DFT results

Ba2UCuO6 (I4/m) by r²SCAN → largest on-site spin moment 0.646 μB
monoclinic Cd2Sn2As3Sb (C2, no. 5), neutral Sn antisite on the Sb site, calculated in a cell of 32 atoms by HLE16 → largest on-site spin moment 0.352 μB
tetragonal Cu2ZrF8 (I422, no. 97), (101) surface, 9.4-Å-thick slab by r²SCAN → largest on-site spin moment 0.781 μB
NiTa2O6 (P42/mnm) by GAM → largest on-site spin moment 1.549 μB; vs experiment: ordered moment = 1.6 μB (for Ni, 1.5 K, neutron powder diffraction)
tetragonal Fe4IrCoSi2 (P-4m2, no. 115) by PBEsol → largest on-site spin moment 2.692 μB
trigonal Cs2MgCrH6 (P-3m1, no. 164) by LDA → largest on-site spin moment 1.785 μB
tetragonal UOSe (P4/nmm, no. 129) by PBEsol+SOC → largest on-site spin moment 1.551 μB, maximum magnitude of the site-projected orbital moment 1.961 μB; vs experiment: ordered moment = 2.2 μB (tetragonal, for U, neutron diffraction)
LiLa2ReO6 (P21/c), (010) surface, 11.3 Å film by r2SCAN+rVV10 (remark: doubtful: differences from other cells or methods may come from unequal k-meshes, smearings or other settings) → largest on-site spin moment 1.548 μB
monoclinic Mg5CuO6 (C2/m, no. 12) by PBEsol+SOC → largest on-site spin moment 0.586 μB, maximum magnitude of the site-projected orbital moment 0.039 μB
orthorhombic ZnVO3 (Cmcm, no. 63) by HSEsol → largest on-site spin moment 0.786 μB
monoclinic FeMn2S4 (Cm, no. 8) by PBEsol → largest on-site spin moment 3.280 μB
monoclinic CaMnCl6 (C2, no. 5), 2D slab, 2L by LDA → largest on-site spin moment 3.084 μB
monoclinic SnGeSi2O8 (Pm, no. 6), N dopant on an O site (site 2 of 8), 12.5% N doping by r²SCAN (remark: doubtful) → largest on-site spin moment 0.605 μB
orthorhombic Rh6NiAl5 (Cmmm, no. 65), Sn dopant on an Al site (site 1 of 3), site fraction 1/15 by HSE06 → largest on-site spin moment 1.408 μB
AgCuF6 (R-3), (11-20) surface, 10.5 Å film by HISS (remark: doubtful) → largest on-site spin moment 1.326 μB
cubic Rh2CoAl (Fm-3m, no. 225) by r²SCAN → largest on-site spin moment 2.188 μB